Simulation summary

Within HSE06, Bi2Hg3OF10 (P1) is found to have a calculated minimum direct band gap of 4.31 eV.
YNb3O9 (P21) was studied in HSE06, where its calculated minimum direct band gap equals 4.66 eV and its calculated band gap including spin-orbit coupling equals 4.48 eV.
CsTlSrPbF6 (Cmcm) was studied in PBE0, where its calculated minimum direct band gap equals 4.13 eV, its calculated band gap including spin-orbit coupling equals 3.17 eV, its density equals 5.35 g cm⁻³ and its ΔE vs. competing phases equals 87 meV per atom.
KAg2SbS4 (I-42m) was studied in r2SCAN, where its calculated minimum direct band gap equals 1.54 eV.
Within HSE06, HfW2O8 (hafnium tungstate) (P-31c) is found to have a calculated minimum direct band gap of 5.14 eV and a calculated band gap including spin-orbit coupling of 4.93 eV.
Within HSE06+D3, GaSBr (Pca2_1) is found to have a calculated minimum direct band gap of 3.88 eV, a calculated band gap including spin-orbit coupling of 3.76 eV, a density of 3.96 g cm⁻³ and a ΔE vs. competing phases of -22 meV per atom.
Within HSE06, CuAlTe2 (I-42d) is found to have a calculated minimum direct band gap of 2.26 eV and a calculated band gap including spin-orbit coupling of 2.04 eV. Measurements on it find a band gap of 2.06 eV and a band gap of 2.06 eV (chalcopyrite, 300 K).
Within HSE06, ordered Cd0.5Zn0.5S (Cmmm) is found to have a calculated minimum direct band gap of 2.72 eV and a calculated band gap including spin-orbit coupling of 2.71 eV.
Within HSE06, Zn2Ga3AlO8 (R-3m) is found to have a calculated minimum direct band gap of 4.84 eV and a calculated band gap including spin-orbit coupling of 4.70 eV.
H2Si4C4O (R-3m) was studied in HSE06, where its calculated minimum direct band gap equals 5.41 eV.
NaAlS2 (I-42d) was studied in r2SCAN, where its calculated minimum direct band gap equals 4.36 eV.
Within HSE06, HoGaO3 (Ia-3) (remark: 4f levels left out) is found to have a calculated minimum direct band gap of 5.25 eV.
Within HSE06, AgMg4GaS6 (P3) is found to have a calculated minimum direct band gap of 3.59 eV and a calculated band gap including spin-orbit coupling of 3.30 eV.
CsGeSe2 (C2/m) was studied in HSE06, where its calculated minimum direct band gap equals 2.25 eV.
Mg3Co2Sc2O8 (Fmmm) was studied in HSE06, where its calculated minimum direct band gap equals 4.08 eV and its density equals 4.41 g cm⁻³.
BS (boron monosulfide) (C2/m) was studied in HSE06, where its calculated minimum direct band gap equals 3.41 eV.
Sr4Ca6(O2)(PO4)6 (P-1) was studied in HSE06, where its calculated minimum direct band gap equals 5.00 eV and its calculated band gap including spin-orbit coupling equals 4.98 eV.
SrPb2NdGaTi3O12 (P2_1) was studied in HSE06 (remark: 4f levels left out), where its calculated minimum direct band gap equals 3.65 eV and its calculated band gap including spin-orbit coupling equals 3.48 eV.
wurtz-stannite Ag2CdGeS4 was studied in HSE06, where its calculated minimum direct band gap equals 1.79 eV. Measurements on Ag2CdGeS4 (orthorhombic, Pna2_1, Pna21) find a band gap of 2.32 eV.
GeAs (germanium arsenide) (C2/m) was studied in HSE06, where its calculated minimum direct band gap equals 1.70 eV and its calculated band gap including spin-orbit coupling equals 1.45 eV. When GeAs (C2/m) is measured, the band gap is 0.8 eV (monoclinic layered, single crystal, 77 K, scanning tunnelling spectroscopy).
Ca2Ge7O16 (P-4b2) was studied in HSE06, where its calculated minimum direct band gap equals 5.09 eV. Experimentally, it has an optical gap of 5.5 eV (powder, diffuse reflectance).
AgMgAsS3 (P2_13) was studied in HSE06, where its calculated minimum direct band gap equals 3.07 eV.
Cs2Cu2SnS4 (Fddd) was studied in r2SCAN+rVV10, where its calculated minimum direct band gap equals 2.23 eV.
InS (indium monosulfide) (Pbca) was studied in HSE06, where its calculated minimum direct band gap equals 2.65 eV. Experimentally, InS (Pnnm) has a smallest direct gap of 2.45 eV (single crystal, 290 K, electroreflectance).